Simulation summary

We ran LAK on rock-salt HfN (Fm-3m) and found that its heat of formation is -1.7 eV per atom. In experiments on HfN (Fm-3m), the formation enthalpy is -88.2 kcal/mol (B1, 298 K). When GdPd3 (Pm-3m, no. 221) is calculated with DFT-PBE, the heat of formation is -0.8 eV per atom. In the lab, GdPd3 (Pm-3m) shows a formation enthalpy of -319 kJ/mol (powder, direct synthesis calorimetry).